| Crystal | Symmetry | Method | Result | measured |
|---|---|---|---|---|
| monoclinic PdGa3Sn | #11 | DFT-r2SCAN | Sn 5s orbital occupancy per atom 1.5; normalized first moment of the occupied Sn 5s projected density of states about EF -6.66 eV; Sn 5p orbital occupancy per atom 2.2; normalized first moment of the occupied Sn 5p projected density of states about EF -3.46 eV | - |
| triclinic KOsH2Cl8 | #2 | r2SCAN+rVV10 | average atomic basin volume of potassium from Bader analysis 21.9 Å3; average atomic basin volume of osmium from Bader analysis 12.8 Å3; average atomic basin volume of hydrogen from Bader analysis 3.5 Å3; average atomic basin volume of chlorine from Bader analysis 29.0 Å3 | - |
| La2HfIr4Ge3 | P-4m2 | DFT-r2SCAN | average volume per atom 19.4 Å3/atom | - |
| monoclinic Ca3Pd2Au2 | #12 | DFT-r2SCAN | main component Vzz of the EFG tensor at Pd 15.2 ×10²¹ V/m²; asymmetry parameter of the electric field gradient at Pd 0.32; magnitude of CQ(Pd) 242 MHz; frequency of the uppermost Pd NQR line 71.2 MHz | - |
| hexagonal NiAuS2 | #194 | DFT-HSE06 | maximum absolute local magnetic moment on Ni (atomic-sphere integration) 1.13 μ_B | - |
| hexagonal YNi3Si2 | #194 | DFT-r2SCAN | Y 4d orbital occupancy per atom 2.2; normalized first moment of the occupied Y 4d projected density of states about EF -2.49 eV; Ni 3d orbital occupancy per atom 8.9; normalized first moment of the occupied Ni 3d projected density of states about EF -2.28 eV; Si 3p orbital occupancy per atom 3.1; normalized first moment of the occupied Si 3p projected density of states about EF -3.79 eV | - |
| orthorhombic Fe3OF5 | #31 | r2SCAN+U | electron effective mass m* 33.00 m_0 | - |
| orthorhombic Rb2MnVS4 | #70 | r2SCAN+rVV10 | ΔHf -1.29 eV per atom | - |
| cubic Na6ZnF8 | #225 | DFT-r2SCAN | dNN(Zn–F) 2.04 Å; dNN(Na–F) 2.29 Å | - |
| tetragonal YZn2Ge | #123 | DFT-r2SCAN | average atomic basin volume of yttrium from Bader analysis 15.0 Å3; average atomic basin volume of zinc from Bader analysis 18.0 Å3; average atomic basin volume of germanium from Bader analysis 23.6 Å3 | - |
| tetragonal La2Pt4AuGe3 | #115 | DFT-r2SCAN | absorptive part of the interband relative permittivity at 3 eV 10; absorptive part of the interband relative permittivity at 5 eV 8.3 | - |
| SrIn2As | Amm2 | r2SCAN+rVV10 | In 5s orbital occupancy per atom 1.4; normalized first moment of the occupied In 5s projected density of states about EF -5.00 eV; In 5p orbital occupancy per atom 1.9; As 4s orbital occupancy per atom 1.7; normalized first moment of the occupied As 4s projected density of states about EF -10.63 eV; As 4p orbital occupancy per atom 4.1 | - |
| KNaTl2Cl4 | P2/m | r2SCAN+rVV10 shifted to the HSE06 gap | RI (long-wavelength limit) 1.85; optical permittivity ε_opt 3.41; 589 nm refractive index 1.89; optical birefringence (λ → ∞) 0.029; birefringence Δn at 589 nm 0.032; Abbe no. 25 | - |
| orthorhombic Hf3Ni2Cu | #65 | DFT-r2SCAN | partial DOS of Hf 5d states at EF per eV and Hf atom 1.13; partial DOS of Ni 3d states at EF per eV and Ni atom 0.56; partial DOS of Cu 3d states at EF per eV and Cu atom 0.16 | - |
| orthorhombic Mg3PdGa | #59 | DFT-r2SCAN | density of states at the Fermi energy 0.33 per eV per atom | - |
| tetragonal lanthanum(III) phosphate (LaPO4) | #141 | DFT-r2SCAN | shear modulus μ 36.0 GPa; elastic modulus 98.4 GPa; ν 0.37; crystal density 4.69 g/cm3; hydrostatic bulk modulus 118 GPa; elastic anisotropy index Aᵁ 12 | LaPO4 (P21/c): bulk modulus 117 GPa (polycrystal); LaPO4 (monazite, P21/c): shear modulus 52 GPa, Young's modulus 140 GPa, Poisson's ratio 0.28, density 5.08 g/cm³ (calculated from cell) |
| tetragonal ordered BaMg0.5Zn3.5 | #115 | DFT-r2SCAN | absorptive part of the interband relative permittivity at 3 eV 9.6; absorptive part of the interband relative permittivity at 5 eV 3.6 | - |
| monoclinic Cs2RbK3H6 | #12 | r2SCAN+SOC | Eg (r2SCAN+SOC) 3.03 eV | - |
| orthorhombic Sc2Rh3Al | #65 | DFT-r2SCAN | energy width ΔE of the hyperbolic window 0.00 eV; average interband contribution to Im(ε) in the 800–2500 nm range 46 | - |
| AgAu3Ga | P21/m | DFT-r2SCAN | ΔHf -0.06 eV per atom | - |
| monoclinic SbP2 | #12 | r2SCAN+rVV10 | R at λ = 450 nm 36 %; R at λ = 550 nm 35 %; R at λ = 633 nm 37 %; R at λ = 650 nm 38 % | - |
| monoclinic C4H8N2O6U | #15 | r2SCAN+rVV10 | average N Bader charge -0.76 e; average H Bader charge 0.19 e; average U Bader charge 3.07 e; average C Bader charge 0.69 e; average O Bader charge -0.97 e | - |
| triclinic RbHg2O2 | #2 | DFT-r2SCAN | average Rb Bader charge 0.85 e; average Hg Bader charge 0.63 e; average O Bader charge -1.05 e | - |
| trigonal CsInNpBr6 | #149 | r2SCAN+rVV10 | ΔHf -1.53 eV per atom | - |
| tetragonal CrMn2GeC | #140 | DFT-r2SCAN | net magnetic moment μ 0.00 μB per atom | - |
| tetragonal Ba3Sc2O7 | #139 | DFT-r2SCAN | average atomic basin volume of barium from Bader analysis 23.5 Å3; average atomic basin volume of scandium from Bader analysis 8.1 Å3; average atomic basin volume of oxygen from Bader analysis 14.6 Å3 | - |
| orthorhombic Y2Ir2Ag | #71 | DFT-r2SCAN | electronic density of states N(EF) with SO coupling 0.50 per eV per atom | - |
| orthorhombic Li2PdCl5 | #63 | r2SCAN+rVV10 | absorptive part of the interband relative permittivity at 0.5 eV 0.14; absorptive part of the interband relative permittivity at 0.75 eV 0.51; absorptive part of the interband relative permittivity at 1 eV 0.56; absorptive part of the interband relative permittivity at 1.25 eV 0.55; absorptive part of the interband relative permittivity at 1.5 eV 0.75; absorptive part of the interband relative permittivity at 2 eV 2.2 | - |
| tetragonal strontium magnesium molybdenum oxide (Sr2MgMoO6) | #87 | DFT-r2SCAN | effective mass of conduction electrons within the a–b plane 1.6 m_0; electron effective mass along c 0.92 m_0 | - |
| monoclinic La2ScTiS6 | #14 | r2SCAN shifted to the HSE06 gap | computed energy difference ΔE (absorption onset minus band gap) 0.05 eV; absorption threshold for vertical transitions at α = 10 μm⁻¹ 2.03 eV; α_direct at λ = 589 nm 13 per μm; limiting efficiency of a 0.5-micrometre-thick solar cell based on the direct absorption spectrum 22.6 % | - |
| Li2PbUCl8 | P-1 | DFT-HSE06 | maximum absolute local magnetic moment on U (atomic-sphere integration) 1.86 μ_B | - |
| orthorhombic Pt3Cu4 | #44 | DFT-r2SCAN | average Pt Bader charge -0.35 e; average Cu Bader charge 0.26 e | - |